compound & symmetry & case & functional & remark & result & expt. \\
\hline
InGaAsP₃ & P3m1 & - & GFN1-xTB (tight binding) & - & bulk modulus 62 GPa & - \\
LiScS₂ & R-3m & external pressure of 2 GPa & HSE06 hybrid DFT & - & calculated band gap 2.35 eV & - \\
wurtzite AlSb & - & - & DFT (PBEsol) & - & shear sound speed (polycrystalline) 2.593 km/s; Debye temperature (elastic) 279.4 K & AlSb (F-43m): transverse speed of sound 2.84 km/s, Debye temperature 292 K \\
Ca₂ZnN₂ & I4/mmm & under biaxial strain of +1.6% in the (001) plane, other dimensions fixed & DFT (PBEsol) & - & directionally averaged hole effective mass (harmonic mean) 0.772 m0; strain energy 4.357 meV per atom; average in-plane stress (tensile positive) 2.826 GPa & - \\
fluorite-type BaF₂ & - & external pressure of 4 GPa & HSE06@PBE & - & calculated band gap 9.17 eV & BaF2 (cubic fluorite, Fm-3m) at ambient pressure: band gap 11.0 eV \\
WMoB & P3m1 & - & r2SCAN meta-GGA & without LO-TO splitting & ω_max(Γ) 692 cm⁻¹ & - \\
φ-AgIn₂ & - & (001) biaxial strain, ε = +1% & DFT (PBEsol) & - & average volume per atom 22.0 Å^3/atom & unstrained AgIn2 (I4/mcm): volume 22.17 Å³/atom (diffraction) \\
TiSi & Fm-3m & - & DFT-LDA & - & average volume per atom 15.6 Å^3/atom & - \\
GaBAs₂ & P-4m2 & (001) biaxial strain, ε = +2.4% & MS2 & - & calculated min. direct gap 0.928 eV & - \\
GaAs & - & external pressure of 0.5 GPa & GFN1-xTB (tight binding) & - & average volume per atom 23.9 Å^3/atom & GaAs (F-43m) at ambient pressure: volume 22.59 Å³/atom (diffraction) \\
Hf2Ni2SnGe & P-4m2 & - & LAK & - & calculated band gap 0.67 eV & - \\
AlN & - & external pressure of 5 GPa & DFT (PBEsol) & - & lattice parameter a 3.091 Å; c lattice constant 4.939 Å; D_calc 3.331 g/cm3; mean NN distance 1.877 Å; minimum first-shell coordination distance d_min of N 1.877 Å; maximum distance from N to its first-shell neighbors 1.889 Å & AlN (wurtzite, P63mc) at ambient pressure: a = 3.11, c = 4.98 Å (298 K, ultrafine powder, X-ray diffraction), density 3.2 g/cm³ (technical-grade ceramic, approximate guide value) \\
RuOsAl₂ & P4/mmm & - & LAK & - & electronic DOS in a window of about ±0.4 eV centered on the Fermi energy 0.685 states/eV per atom; energy relative to the composition-weighted average of OsAl and RuAl in their Pm-3m forms 0.923 meV per atom & - \\
wurtzite AgI & - & - & DFT (PBEsol) & - & Voigt–Reuss–Hill shear modulus 6.34 GPa; E_Hill 17.90 GPa; C11 42.73 GPa; C12 30.89 GPa; C13 28.04 GPa & shear modulus 4.4 GPa (β), Young's modulus 12 GPa (β), C11 29.3 GPa (β, single crystal, 298 K, constant electric field), C12 21.3 GPa (wurtzite, 298 K), C13 19.6 GPa (wurtzite, 298 K) \\
InGa₂AlP₄ & P-42m & - & DFT (PBEsol) & - & average volume per atom 21.4 Å^3/atom & - \\
half-Heusler VCoSn & - & - & DFT (PBEsol) & - & calculated band gap 0.65 eV & - \\
YTaO₄ & I-4m2 & - & DFT (PBEsol) & - & directionally averaged hole effective mass (harmonic mean) 2.871 m0 & - \\
SrSi & Cmcm & cell parameters taken from BaSi & DFT (PBEsol) & - & electronic DOS in a window of about ±0.2 eV centered on the Fermi energy 0.410 states/eV per atom; intraband plasma frequency ωp (isotropic average) 2.598 eV; (ρλ)_avg over directions 34.04 10⁻¹⁶ Ω m² & - \\
RuTaAl2 & I4/mmm & on the lattice of TiTaAl2 & DFT (PBE) & - & calculated band gap 0.00 eV & - \\
TiNi₂B & Fm-3m & - & r2SCAN meta-GGA & - & frequency of the lowest Γ-point optical mode (negative values denote imaginary frequencies) 111.7 cm⁻¹ & - \\
beta-SiC & - & - & GFN1-xTB (tight binding) & - & directionally averaged hole effective mass (harmonic mean) 0.724 m0 & hole mass 0.45 m_e (3C) \\
W₂RuAl₅ & P4/mmm & - & r²SCAN+rVV10 & - & calculated band gap 0.00 eV & - \\
zinc-blende BeSe & F-43m & -1.2% uniaxial strain along [110] & GW (G0W0@PBE) & - & calculated band gap 3.61 eV & unstrained BeSe (F-43m): band gap 4.2 eV \\
AlCo₂Ag & P4/mmm & - & DFT (PBE) & - & net spin moment 0.53 μ_B/atom & - \\